1. MgZn5O6 (Cm): PBE direction-averaged hole mass mh (harmonic mean) 0.578 m_0
2. Na3SbSeS3 (R3m): HSE06@PBE computed electronic band gap 2.81 eV
3. AlSbTe3 (R3m): r2SCAN+rVV10 (remark: doubtful) density of states within about 0.2 eV of the Fermi energy 0.064 states/eV per atom
4. calcium digermanide (I4/mmm): MACE-MPA-0 (machine-learned potential) ΔE relative to P63mc 153.6 meV/atom
5. VWC (Pmn21), ε_[100] = -1.6%, uniaxial: revPBE density of states within about 0.2 eV of the Fermi energy 0.537 states/eV per atom
6. Mg3ZnSn2O8 (R-3m), +1.6% uniaxial deformation along [0001], cell otherwise fixed: rigid-ion Morse (force field) strain energy 2.487 meV/atom, uniaxial stress (tension positive) 4.288 GPa
7. ordered Ga1.5Al0.5O3 (R3), -1.5% (0001) biaxial strain: HSE06@PBE computed electronic band gap 4.91 eV [observed: Ga1.5Al0.5O3 (alloy, monoclinic beta, C2/m): band gap 5.15 eV (film, XPS energy loss onset)]
8. Ag2GaAlO4 (C2/m), at 20 GPa: mBJ (remark: doubtful) direction-averaged hole mass mh (harmonic mean) 1.290 m_0